Simulation summary

When rock-salt ScS (spin-orbit: if heavy) is calculated with linear response in r²SCAN, the dimensionless e-ph coupling constant is 0.87. In the lab, it shows an electron–phonon coupling constant of 0.61 (rocksalt, ceramic, by McMillan's formula, specific heat with McMillan formula).

When Zn2SiTe4 [I-4] is calculated with DFT (r2SCAN), the cell volume per atom is 30 Å3/atom.

When MgZn3O4 [R3m] is calculated with DFT (r2SCAN), the total magnetic moment per atom is 0.0 μ_B/atom.

When CaAu2Al [Pnma] is calculated with DFT (r2SCAN), the spin polarization of the current (negative for minority spin) is 0.00 %, the minimum plasma frequency over all directions is 2.91 eV, the maximum directional plasma frequency ωp,max is 4.87 eV, the resistivity scaling figure of merit ρ0 × λ is 21.8 10⁻¹⁶ Ω m², the best-axis resistivity scaling figure of merit ρ0 × λ is 14.5 10⁻¹⁶ Ω m² and the ρλ figure of merit along the least favorable axis is 33.7 10⁻¹⁶ Ω m².

We ran Boltzmann equation in r²SCAN+rVV10, with Se's mass set to 127.6 on Ga4SnSb2Se [I-42m] (temperature: 300, mass of: Se, mass: 127.6) and found that its orientation-averaged phonon thermal conductivity at 300 K from the Boltzmann transport equation using r²SCAN and a modified mass for one element is 12.15 W/(m K), its largest eigenvalue of κ_lat (r2SCAN, phonon BTE, T = 300 K, one element's mass altered) is 12.65 W/(m K), its lattice thermal conductivity along the least conductive direction at 300 K (BTE, r2SCAN, one element's atomic mass modified) is 11.14 W/(m K), its κ_lat anisotropy ratio (max/min) at 300 K from the r2SCAN phonon BTE with mass substitution on a single element is 1.14, its κ_lat (avg., isotopically pure, 300 K, r2SCAN-BTE, mass of one element modified) is 12.35 W/(m K) and its r²SCAN BTE mode-averaged phonon linewidth normalized by frequency at 300 K with mass substitution on one element is 0.95 %.

When the (110) surface of CaZn10Al2 [Fmmm] is calculated with DFT (r2SCAN), the surface formation energy is 0.9 J/m².

When Sc2InSe [P63/mmc] is calculated with linear response in r²SCAN, the dimensionless e-ph coupling constant is 0.60.

When Ta4SiB(101) surface [P4/mcc] is calculated with DFT (r2SCAN), the electron work function is 3.7 eV.

When PuIn5 [Cmmm] is calculated with DFT (r2SCAN), the incompressibility is 51 GPa.

We ran hybrid DFT (HSE06) on In3GaO6 [R-3] and found that its lattice thermal conductivity along the a axis at 300 K from the Boltzmann transport equation with HSE06 is 11.61 W/(m K), its HSE06-BTE κl ∥ b at 300 K is 11.61 W/(m K), its κL along c at 300 K (HSE06, phonon BTE) is 9.80 W/(m K), its phonon MFP at 50% of cumulative κL at 300 K from the HSE06 Boltzmann transport equation is 103.3 nm, its average isotopically pure lattice thermal conductivity at 300 K (BTE, HSE06) is 11.02 W/(m K) and its relative weight of the four-phonon channel in the scattering of phonons that carry heat, from HSE06-based Boltzmann transport at 300 K is 3.0 %.

We ran r²SCANh on Ga2AlN3 [Cmc21] and found that its calculated bandgap energy is 4.0 eV. Experimentally, Ga2AlN3 (alloy, P63mc) has a band gap of 4.09 eV (film, photoluminescence peak).

When MgTeO4 [P2/c] is calculated with DFT (r2SCAN), the maximum directional lattice thermal conductivity at 300 K from the Boltzmann transport equation with r2SCAN is 16.94 W/(m K) and the r2SCAN isotope effect P = (κ_pure − κ_nat)/κ_nat on the lattice thermal conductivity at 300 K is 2.32 %.

We ran hybrid DFT (HSE06) on TlCuHfSe3 [Cmcm] and found that its cell volume per atom is 24 Å3/atom.

When BiCoTeO6 [P-31c] is calculated with DFT (r2SCAN), the static relative permittivity is 22.

When Sc5Ti3N8 [R-3m] is calculated with DFT (PBEsol), the intrinsic (phonon-limited) resistivity along the easy transport direction at 300 K is 12.92 μΩ-cm, the electrical resistivity anisotropy ratio (max/min) is 1.04, the phonon contribution to the electrical resistivity at 77 K (Ziman formula) is 0.55 μΩ-cm, the phonon-limited (1/ρ)(dρ/dT) at T = 300 K is 0.503 % per K, the Drude relaxation time at 300 K is 12.8 fs and the DFT-PBEsol intraband plasma frequency is 5.39 eV.

When Ag2MgSiS4 [I-42m] is calculated with HSE06 with spin-orbit coupling where it matters, at 300 K, the electron density-of-states effective mass (HSE06) is 0.26 m₀.

We ran DFT (r2SCAN) on the (105) surface of Zr2Zn [I4/mmm] and found that its electron work function is 3.8 eV.

We ran hybrid DFT (HSE06) on Ta2AsO6F [Imma] and found that its calculated bandgap energy is 3.0 eV.

When TbS2 [P4/nmm] is calculated with r²SCAN+rVV10, the cell volume per atom is 20 Å3/atom.

We ran hybrid DFT (HSE06) on Sb2O(SO4)(TeO3) [P-1] and found that its calculated minimum vertical gap between the valence and conduction bands is 4.89 eV.

When chalcopyrite CuInTe2 is calculated with r²SCAN+rVV10, the density is 6.03 g/cm³, the energy above the lowest-energy combination of other phases is -29 meV per atom and the cohesive energy Ec is 3.26 eV per atom. In experiments on it, the density is 6.1 g/cm³ (chalcopyrite) and the cohesive energy is 2.78 eV per atom (heat of atomization).

When Mg2SbN [P63/mmc] is calculated with r²SCAN+rVV10, the total magnetic moment per atom is 0.0 μ_B/atom.

We ran DFT (r2SCAN) on Cu2CdO4 [I41/a] and found that its cell volume per atom is 11 Å3/atom.

We ran hybrid DFT (HSE06) on K2ZnTiO4 [Pca21] and found that its calculated bandgap energy is 5.4 eV.